{"formula": "K2AuCuTe2", "sg": "C2/m", "xc": "PET-OMat-S+D3(BJ) (machine-learned potential)", "V/N [Å3/atom]": 33.8}
{"formula": "AgAlSiS4", "sg": "I-4", "xc": "DD-RSH-CAM", "computed lowest direct band-gap energy E_dir [eV]": 4.829}
{"formula": "Ag3PS4", "sg": "Pmn2_1", "case": "(100) biaxial strain, ε = -0.5%", "xc": "GW (G₀W₀@r²SCAN)", "computed lowest direct band-gap energy E_dir [eV]": 2.201, "measured": "unstrained Ag3PS4 (Pmn21): band gap 2.43 eV (powder, diffuse reflectance)"}
{"formula": "LiCdSeCl", "sg": "R3m", "xc": "PET-OMAD-S (machine-learned potential)", "polycrystalline shear modulus in the Voigt-Reuss-Hill approximation [GPa]": 7.81, "VRH-averaged elastic modulus E [GPa]": 21.54, "elastic stiffness coefficient c11 [GPa]": 51.53, "elastic stiffness coefficient c12 [GPa]": 29.09, "elastic stiffness coefficient c13 [GPa]": 19.60, "elastic stiffness coefficient c33 [GPa]": 36.39}
{"formula": "Ta2W2MoN5", "sg": "P3m1", "case": "+2.4% uniaxial strain along [0001]", "xc": "hybrid DFT (HSE06)", "V/N [Å3/atom]": 10.4}
{"formula": "YNi2Ge", "sg": "P6_3/mmc", "xc": "hybrid DFT (HSE06)", "remark": "doubtful: it includes the strain energy of another functional's geometry", "ΔE_f [eV per atom]": -0.66}
{"formula": "Zr3C2Si", "sg": "P6_3/mmc", "xc": "DFT (r2SCAN)", "computed bandgap [eV]": 0.00}
{"formula": "Ti4AgSiN2", "sg": "P-6m2", "xc": "HSE12s+SOC", "density of states within about 0.2 eV of the Fermi energy [states/eV per atom]": 0.329}
{"formula": "Ru2Cu3", "sg": "I4/mmm", "xc": "DFT (LDA)", "density of states within about 0.2 eV of the Fermi energy [states/eV per atom]": 0.982}
{"formula": "Ti2WIn", "sg": "P4/mmm", "xc": "DFT (PBEsol)", "remark": "without LO-TO splitting", "highest-frequency Γ mode without LO–TO splitting [cm^-1]": 289}
{"formula": "W2VSi2Ge", "sg": "Cmmm", "xc": "PBEsol+DMFT", "long-time d-shell moment in the paramagnet (maximum over sites) [μB]": 0.245, "maximum instantaneous local moment of a d shell [μB]": 1.857, "quasiparticle mass enhancement 1/Z": 1.109}
{"formula": "Cu2GeSSe2", "sg": "Cmc2_1", "xc": "MACE-MPA-0 (machine-learned potential)", "incompressibility [GPa]": 59}
{"formula": "HfMo2VC4", "sg": "I4/mmm", "case": "same cell size and shape as HfNb2VC4", "xc": "hybrid DFT (HSE06)", "computed bandgap [eV]": 0.00}
{"formula": "PdSn2", "sg": "Pnnm", "xc": "BEEF-vdW", "V/N [Å3/atom]": 24.0, "measured": "PdSn2 (I41/acd): volume 21.37 Å³/atom (diffraction)"}
{"formula": "ZrNiSi2", "sg": "P4/nmm", "xc": "hybrid DFT (HSE06)", "min. optical phonon freq. at Γ (imag. as negative) [cm^-1]": 149.2}
{"formula": "Mg3Nb2O8", "sg": "C2/m", "xc": "DFT (r2SCAN)", "average electron effective mass [m_e]": 2.48}
{"formula": "VRh", "sg": "Cmmm", "case": "(100) biaxial strain, ε = +1.5%", "xc": "TM", "density of states within about 0.2 eV of the Fermi energy [states/eV per atom]": 0.706, "average Fermi velocity [10⁵ m/s]": 2.651, "ΔE vs. the undeformed cell [meV atom⁻¹]": 5.655, "average in-plane stress (tensile positive) [GPa]": 4.988}
{"formula": "B2 CoAl", "case": "under +3% shear between [001] and [110]", "xc": "AM05", "remark": "without LO-TO splitting", "highest-frequency Γ mode without LO–TO splitting [cm^-1]": 369}
{"formula": "Ta2ZnC", "sg": "R3m", "xc": "DFT (PBEsol)", "density of states within about 0.2 eV of the Fermi energy [states/eV per atom]": 0.360, "average Fermi velocity [10⁵ m/s]": 3.045}
{"formula": "ScAl2N3", "sg": "I-4m2", "case": "-1.5% uniaxial deformation along [100]", "xc": "GAM", "computed lowest direct band-gap energy E_dir [eV]": 2.531}
{"formula": "ordered Ge0.6Si0.4", "sg": "R-3m", "case": "(0001) biaxial strain, ε = +4.5%", "xc": "CAM-B3LYP", "V/N [Å3/atom]": 23.3}
{"formula": "Sc2SeS2", "sg": "Fdd2", "xc": "DFT (r2SCAN)", "remark": "doubtful", "static k value": 20.4}
{"formula": "Ba3As2O8", "sg": "R-3m", "xc": "DSH+SOC", "computed bandgap [eV]": 8.24}
{"formula": "Co2GaGe", "sg": "Fm-3m", "xc": "DFT (r2SCAN)", "density of states within about 0.2 eV of the Fermi energy [states/eV per atom]": 0.322, "average Fermi velocity [10⁵ m/s]": 6.245, "spin polarisation in the vicinity of the Fermi level [%]": 21.96, "largest on-site spin moment [μB]": 0.826}